formula & symmetry & experimental value & functional & remark & result \\
\hline
Mg3Fe3O8 & C2/m & - & r²SCAN+U & - & highest magnetic moment on any atom 3.74 μB; μ$_{0M}$ 0.00 T; E(lowest non-FM order) − E(FM) -77 meV per magnetic atom \\
BaCuNpS$_{3}$ & #63 & - & r2SCAN & - & highest magnetic moment on any atom 3.63 μB; μ$_{0M}$ 0.32 T \\
MnFeP2 & Pmc21 & - & r2SCAN & - & highest magnetic moment on any atom 2.03 μB; μ$_{0M}$ 0.00 T; modulus of the electron spin polarization P(E$_{F}$) 0.0 %; E(lowest non-FM order) − E(FM) -63 meV per magnetic atom \\
BaNiF4 & Cmc21 & ordered moment 2 μB (for Ni, approximate; moments along b axis) & r²SCAN+rVV10 & - & highest magnetic moment on any atom 1.68 μB; μ$_{0M}$ 0.00 T; E(lowest non-FM order) − E(FM) -52 meV per magnetic atom \\
AlFe$_{2}$Ni & #216 & saturation moment per atom 1.115 μB (inverse Heusler, Hg2CuTi type, SQUID magnetometry) & r2SCAN & - & highest magnetic moment on any atom 2.86 μB; μ$_{0M}$ 1.27 T; modulus of the electron spin polarization P(E$_{F}$) 25 % \\
Na2V5O10 & P1 & - & r²SCAN+U & the magnetic order is undecided & highest magnetic moment on any atom 1.36 μB; μ$_{0M}$ 0.39 T; E(lowest non-FM order) − E(FM) 0.0 meV per magnetic atom \\
IrSc$_{6}$Te$_{2}$ & #189 & - & r2SCAN & - & highest magnetic moment on any atom 0.08 μB; μ$_{0M}$ 0.05 T; modulus of the electron spin polarization P(E$_{F}$) 6 %; E(lowest non-FM order) − E(FM) 1 meV per magnetic atom \\
FePd$_{2}$Se$_{2}$ & #72 & - & r2SCAN & - & highest magnetic moment on any atom 2.75 μB; μ$_{0M}$ 0.00 T; modulus of the electron spin polarization P(E$_{F}$) 0.0 %; E(lowest non-FM order) − E(FM) -85 meV per magnetic atom \\
Ce$_{3}$In & #221 & - & r2SCAN & - & highest magnetic moment on any atom 1.34 μB; μ$_{0M}$ 0.47 T; modulus of the electron spin polarization P(E$_{F}$) 70 %; E(lowest non-FM order) − E(FM) 38 meV per magnetic atom \\
Cl$_{12}$Mn$_{3}$W$_{2}$ & #12 & - & r²SCAN+U+rVV10 & - & highest magnetic moment on any atom 4.49 μB; μ$_{0M}$ 0.41 T \\
NaFeO$_{2}$·H$_{2}$O & #19 & - & r²SCAN+rVV10 & - & highest magnetic moment on any atom 3.52 μB; μ$_{0M}$ 0.00 T; E(lowest non-FM order) − E(FM) -448 meV per magnetic atom \\
Cs$_{2}$GdTe$_{4}$Tl & #121 & - & r²SCAN+rVV10 & the magnetic order is undecided & highest magnetic moment on any atom 7.06 μB; μ$_{0M}$ 0.25 T; E(lowest non-FM order) − E(FM) 0.0 meV per magnetic atom \\
Ca$_{4}$Co$_{9}$La$_{2}$Ni$_{4}$Sb & #140 & - & r2SCAN & - & highest magnetic moment on any atom 1.91 μB; μ$_{0M}$ 0.53 T; modulus of the electron spin polarization P(E$_{F}$) 43 %; E(lowest non-FM order) − E(FM) 9 meV per magnetic atom \\
Nb3Co3Be2P & P-6 & - & r2SCAN & - & highest magnetic moment on any atom 1.35 μB; μ$_{0M}$ 0.00 T; modulus of the electron spin polarization P(E$_{F}$) 0.0 %; E(lowest non-FM order) − E(FM) -13 meV per magnetic atom \\
Cl$_{6}$CuTi & #113 & - & r²SCAN+U+rVV10 & the magnetic order is undecided & highest magnetic moment on any atom 0.56 μB; μ$_{0M}$ 0.05 T; modulus of the electron spin polarization P(E$_{F}$) 100 %; E(lowest non-FM order) − E(FM) 0.0 meV per magnetic atom \\
Cr$_{2}$CsF$_{6}$ & #19 & - & r²SCAN+U & - & highest magnetic moment on any atom 3.12 μB; μ$_{0M}$ 0.00 T; E(lowest non-FM order) − E(FM) -2.4 meV per magnetic atom \\
trigonal Al2GdGe2 & P-3m1, No. 164 & - & PBE & - & highest magnetic moment on any atom 6.91 μB; μ$_{0M}$ 0.76 T; modulus of the electron spin polarization P(E$_{F}$) 28 %; E(lowest non-FM order) − E(FM) 2 meV per magnetic atom \\
Cr$_{3}$CsO$_{8}$ & #164 & - & HSE06 & - & highest magnetic moment on any atom 2.36 μB; μ$_{0M}$ 0.00 T; E(lowest non-FM order) − E(FM) -9 meV per magnetic atom \\
rock-salt rhodium mononitride & - & - & r2SCAN & the magnetic order is undecided & highest magnetic moment on any atom 0.09 μB; μ$_{0M}$ 0.10 T; modulus of the electron spin polarization P(E$_{F}$) 54 %; E(lowest non-FM order) − E(FM) 0.6 meV per magnetic atom \\
MoO$_{4}$P & #63 & - & r2SCAN & - & highest magnetic moment on any atom 1.63 μB; E(lowest non-FM order) − E(FM) -83.9 meV per magnetic atom \\
KMn$_{2}$NS & #107 & - & r²SCAN+rVV10 & - & highest magnetic moment on any atom 3.45 μB; μ$_{0M}$ 0.00 T \\
AgBiCr$_{2}$O$_{6}$ & #44 & - & r2SCAN & - & highest magnetic moment on any atom 2.08 μB; μ$_{0M}$ 0.43 T; modulus of the electron spin polarization P(E$_{F}$) 95 %; E(lowest non-FM order) − E(FM) 46 meV per magnetic atom \\
full-Heusler Ru$_{2}$SiV & - & - & r2SCAN & - & highest magnetic moment on any atom 0.94 μB; μ$_{0M}$ 0.00 T; modulus of the electron spin polarization P(E$_{F}$) 0.0 %; E(lowest non-FM order) − E(FM) -3 meV per magnetic atom \\
iron(III) tantalate & #109 & FeTaO4 (P42/mnm): ordered moment 2.96 μB (for Fe, 77 K) & PBE & - & highest magnetic moment on any atom 3.62 μB; μ$_{0M}$ 0.00 T; E(lowest non-FM order) − E(FM) -223 meV per magnetic atom \\
Ca$_{3}$MnS$_{4}$ & #65 & - & r2SCAN & - & highest magnetic moment on any atom 4.50 μB; μ$_{0M}$ 0.00 T; E(lowest non-FM order) − E(FM) -2 meV per magnetic atom \\
Br$_{6}$Co$_{2}$Cr & #58 & - & r²SCAN+U & - & highest magnetic moment on any atom 3.56 μB; μ$_{0M}$ 0.00 T; E(lowest non-FM order) − E(FM) -33 meV per magnetic atom \\
Ca$_{2}$Co$_{3}$MnSi$_{4}$ & #21 & - & r2SCAN & - & highest magnetic moment on any atom 2.93 μB; μ$_{0M}$ 0.00 T; modulus of the electron spin polarization P(E$_{F}$) 0.0 %; E(lowest non-FM order) − E(FM) -24 meV per magnetic atom \\
Fe$_{2}$IrMnO$_{8}$ & #3 & - & r2SCAN & - & highest magnetic moment on any atom 3.70 μB; μ$_{0M}$ 0.01 T; modulus of the electron spin polarization P(E$_{F}$) 45 %; E(lowest non-FM order) − E(FM) -67 meV per magnetic atom \\
GaPdU & #189 & - & PBE & - & highest magnetic moment on any atom 1.99 μB; μ$_{0M}$ 0.45 T; modulus of the electron spin polarization P(E$_{F}$) 72 %; E(lowest non-FM order) − E(FM) 5 meV per magnetic atom \\
Fe$_{4}$HfSc & #216 & - & PBE & - & highest magnetic moment on any atom 1.86 μB; μ$_{0M}$ 0.83 T; modulus of the electron spin polarization P(E$_{F}$) 11 %; E(lowest non-FM order) − E(FM) 93 meV per magnetic atom \\
FeLiO$_{4}$Si & #7 & - & PBE & - & highest magnetic moment on any atom 3.58 μB; μ$_{0M}$ 0.00 T; E(lowest non-FM order) − E(FM) -23 meV per magnetic atom \\
Cl$_{9}$Rb$_{3}$U$_{2}$ & #167 & - & r²SCAN+rVV10 & - & highest magnetic moment on any atom 2.60 μB; μ$_{0M}$ 0.00 T; E(lowest non-FM order) − E(FM) -2 meV per magnetic atom \\